Simulation summary

When a phosphorus-on-tellurium substitution (PTe) in Rb$_{3}$FrTe$_{2}$ (P$\bar{4}$m2) (substitution level 1/8) is calculated with r²SCAN (remark: doubtful), the largest spin moment on one atom is 0.787 μB.

When a molybdenum-on-magnesium substitution (MoMg) in wolframite-type WMgO$_{4}$ (P2/c) (substitution level 1/4) is calculated with HISS (remark: doubtful: differences from other cells or methods may come from unequal k-meshes, smearings or other settings), the largest spin moment on one atom is 1.983 μB.

We ran sX-LDA on the (010) face of MnSbS$_{2}$Cl (Pnma) (3.8 Å thick layer) (remark: not the ground state) and found that its largest spin moment on one atom is 4.696 μB.

We ran HSEsol on Ni$_{3}$Pt$_{3}$Fe$_{2}$ (F222) and found that its largest spin moment on one atom is 3.652 μB.

When CuZn2P2O8 (P-1) is calculated with AM05, the largest spin moment on one atom is 0.569 μB.

When MnNa$_{2}$TeO$_{6}$ (R3) is calculated with PBEsol, the largest spin moment on one atom is 2.495 μB.

We ran N12 on SnCuGd$_{3}$S$_{7}$ (P6$_{3}$) and found that its largest spin moment on one atom is 6.688 μB.

We ran r²SCAN+rVV10 on MnVCa$_{2}$O$_{7}$ (Cm) and found that its largest spin moment on one atom is 1.505 μB.

When FeTl$_{3}$Cl$_{5}$ (Fmmm) is calculated with LDA, the largest spin moment on one atom is 3.329 μB.

We ran PBEsol on VNbI$_{6}$ (P$\bar{3}$1m) (remark: doubtful: the moment doesn't fit the electron count, so bands are partly filled on this k-mesh) and found that its largest spin moment on one atom is 2.724 μB.

Measurements on Fe4Bi2O9 (Pbam) find an ordered moment of 3.73 μB (single crystal, for Fe, 15 K, single-crystal neutron diffraction). We ran r²SCAN on mullite-type Fe$_{4}$Bi$_{2}$O$_{9}$ (remark: not the ground state) and found that its largest spin moment on one atom is 4.080 μB.

When the (100) surface of La3Mn2N5 (Immm) (5.4 Å film) is calculated with HSE06 (remark: not the ground state), the largest spin moment on one atom is 3.177 μB.

When CdFeC2O6 (R-3) is calculated with r²SCAN, the largest spin moment on one atom is 3.676 μB.

When MnKCsCl$_{4}$Br$_{2}$ (I$\bar{4}$m2) is calculated with HSE06, the largest spin moment on one atom is 3.326 μB.

We ran HSE06+D3(BJ) on HfVS2Se2 (Cm) and found that its largest spin moment on one atom is 1.525 μB.

We ran PBEsol+U on a niobium-on-molybdenum substitution (NbMo) in Mo$_{3}$Ni$_{2}$O$_{8}$ (P6$_{3}$mc) (substitution level 1/6) and found that its largest spin moment on one atom is 1.804 μB.

We ran HSE03 on a (101) film of Mn$_{3}$N$_{2}$ (~11 Å thick, outermost Mn replaced by Co) and found that its largest spin moment on one atom is 3.390 μB.

When the (110) face of HgMnK$_{2}$Cl$_{6}$ (P$\bar{1}$) (14.4 Å thick layer) is calculated with HSE06 (remark: not the ground state), the largest spin moment on one atom is 4.485 μB.

We ran vdW-DF-C09 on the (100) face of AlMnGe (Pnma) (9.3 Å thick layer) and found that its largest spin moment on one atom is 3.521 μB.

We ran SCAN+rVV10 on a sheet of VSe2 (P-6m2) (1 layer) and found that its largest spin moment on one atom is 1.155 μB.

When CoCsF$_{3}$ (P6$_{3}$/mmc) is calculated with HSE06, the largest spin moment on one atom is 2.720 μB.

We ran HISS on the (111) face of L12 Pd$_{3}$Mn (Pm$\bar{3}$m) (4.4 Å thick layer) and found that its largest spin moment on one atom is 4.562 μB.

When a sheet of PbFeO$_{3}$ (R$\bar{3}$) (N = 2 layers) is calculated with TASK, the largest spin moment on one atom is 4.139 μB.

We ran HSE06 on the (100) surface of Cs2RhF4Cl2 (I4/mmm) (13.8 Å film) and found that its largest spin moment on one atom is 0.696 μB.